Computed values

formula	space group	system	theory	remark	result	experiment
W3MoSi8	C2/m, no. 12	+1.5% uniaxial strain along [010]	PBEsol	-	lattice parameter a 12.35 angstrom; b 3.248 angstrom; unit-cell edge length c 8.430 angstrom; density 8.951 g/cm3; ⟨dNN⟩ 2.588 angstrom; minimum first-shell distance around Si 2.573 angstrom	-
LiAgCl2	R-3m, no. 166	-1% uniaxial strain along [0001]	PBE+D3(BJ)	-	atomic volume 19 Å^3/atom	-
Al6P5As	Cm, no. 8	on the lattice of Ga6P5As	optB88-vdW	-	directionally averaged hole effective mass (harmonic mean) 0.363 m0	-
HfSi2N4	I-42d, no. 122	-	SevenNet-0 (machine-learned potential)	-	formation energy per atom -1.2 eV per atom	-
SnCd3Se2Te2	P4mm	+2% biaxial strain in the (001) plane	rev-vdW-DF2	-	atomic volume 27 Å^3/atom	-
SnO2 (tin dioxide)	P6222, no. 180	-	B3LYP	-	computed minimum direct energy gap 3.942 eV	SnO2 (P42/mnm): band gap 3.6 eV (300 K, optical)
Zn2In3AlO8	R-3m, no. 166	-	SevenNet-0 (machine-learned potential)	-	atomic volume 12 Å^3/atom	-
spinel Sn3N4	Fd-3m	-	HSE06@PBE	-	computed minimum direct energy gap 1.561 eV	band gap 1.6 eV (γ, spinel, direct, approximate)
ZrGeO4 (zirconium germanate)	I-4m2, no. 119	-	PBE+U	-	CBM effective mass 0.63 m0	-
1T-TiSe2	P-3m1	-1.5% biaxial strain in the (0001) plane	PBE+D3(BJ)	-	minimum optical phonon frequency ω_min at the Γ point (imaginary modes negative) 140.6 1/cm	-
AgInO	P4/mmm, no. 123	at 2.5 GPa	PBE	-	atomic volume 17 Å^3/atom	-
Al3P2As	P3m1, no. 156	-	PBE	-	CBM effective mass 0.33 m0	-
SnSSe	-	sheet, -1.6% biaxial strain in its plane	PBE	-	minimum optical phonon frequency ω_min at the Γ point (imaginary modes negative) 128.4 1/cm	-
WMoN2	Pmm2, no. 25	+3% shear strain between [001] and [100]	r²SCAN	-	computed electronic band gap 0.0 eV	-
ZnGeCS	Pmm2	-	WC	doubtful: the gap is so narrow that the bands may be inverted	CBM effective mass 0.26 m0	-
GaTe (gallium telluride)	-	freestanding sheet, +1.5% biaxial strain in its plane	PBEsol	-	E(ε) − E(0) 3.289 meV per atom; average in-plane stress (tensile positive) 1.065 N/m	-
InGaZnO4 (IGZO)	R3m, no. 160	+1% biaxial strain in the (0001) plane	PBE	-	CBM effective mass 0.17 m0	unstrained InGaZnO4 (amorphous): electron mass 0.34 m_e
SnSi4C2Ge3	R3m, no. 160	-	rev-vdW-DF2	-	formation energy per atom 0.3 eV per atom	-
FeLa2BiO6	R-3	+1.6% uniaxial strain along [1-100], other dimensions held	PBE	-	net magnetization 0.5 μB/atom	-
B5N2P3	Imm2, no. 44	-	PET-OMAD-S (machine-learned potential)	-	atomic volume 9 Å^3/atom	-
BaPbHf2O6	Pmm2, no. 25	-	PBE	-	CBM effective mass 0.85 m0	-
TiMo3Al2C2	P3m1	+2% uniaxial strain along [0001]	PBEsol	-	atomic volume 13 Å^3/atom	-
TiVO4	Cmmm, no. 65	+1% biaxial strain in the (001) plane	LDA	-	net magnetization 0.2 μB/atom	-
CdIn2GeO6	P-6m2	-	PBE	-	computed electronic band gap 0.0 eV	-